Computed values

Task: estimate the DFT-PBEsol result for CSi3O8 (C2/m).
Answer: V/N 7.6 Å3/atom

Task: estimate the DFT (LDA) result for Ag3Cu3In2 (Pm).
Answer: V/N 15.2 Å3/atom

Task: estimate the DFT-PBEsol result for LiNbO3 (P2_1/c) (+1.5% uniaxial strain along [010]).
Answer: V/N 12.0 Å3/atom
In experiments on unstrained LiNbO3 (R3c), the volume is 10.63 Å³/atom (293 K, diffraction).

Q: What does SevenNet-0 (machine-learned potential) give for GeO6Pb2Ru (I4/m)?
A: The V/N is 12.3 Å3/atom.

Task: estimate the DFT-PBEsol result for GeS8Si2Sn (Pmmm).
Answer: V/N 19.2 Å3/atom

Task: estimate the DFT-PBE result for Ca2Ge2MgPb (P-4m2) (P-4m2 order with 67% unlike pairs).
Answer: V/N 28.9 Å3/atom

Q: What does optB88-vdW give for BN (P6_3/mmc) (+2.4% biaxial strain in the (0001) plane)?
A: The V/N is 9.4 Å3/atom.
Experimentally, unstrained BN (P63/mmc) has a volume of 9.04 Å³/atom (diffraction).

Task: estimate the PET-OMAD-S (machine-learned potential) result for Sr2CuWO6 (Fm-3m).
Answer: V/N 12.3 Å3/atom
In experiments on Sr2CuWO6 (I4/m), the volume is 12.32 Å³/atom (diffraction).

Q: What does DFT-PBEsol give for perovskite CdCsF3?
A: The V/N is 17.8 Å3/atom.

Q: What does MS2 give for HfZrO4 (P-4m2) (at 12 GPa)?
A: The V/N is 10.5 Å3/atom.

Task: estimate the SevenNet-l3i5 (machine-learned potential) result for δ-H2Zr.
Answer: V/N 9.3 Å3/atom
Experimentally, H2Zr (I4/mmm) has a volume of 9.09 Å³/atom (diffraction).

Task: estimate the PET-MAD-S 1.6+D3(BJ) (machine-learned potential) result for hexagonal InN (-1.5% biaxial strain in the (10-10) plane).
Answer: V/N 15.2 Å3/atom
In the lab, unstrained InN (P63mc) shows a volume of 15.39 Å³/atom (diffraction).

Task: estimate the PET-OMat-S (machine-learned potential) result for GeSc2SeTe3 (Imm2) (-2.25% biaxial strain in the (100) plane).
Answer: V/N 27.5 Å3/atom

Q: What does DFT-r2SCAN give for ordered Ge0.25Si0.75 (P2/m)?
A: The V/N is 20.7 Å3/atom.

Q: What does LAK give for Cs2AgSbI6 (Fm-3m)?
A: The V/N is 45.5 Å3/atom.

Task: estimate the DFT-r2SCAN result for ordered Sn0.5Ge0.5O2 (P321).
Answer: V/N 20.5 Å3/atom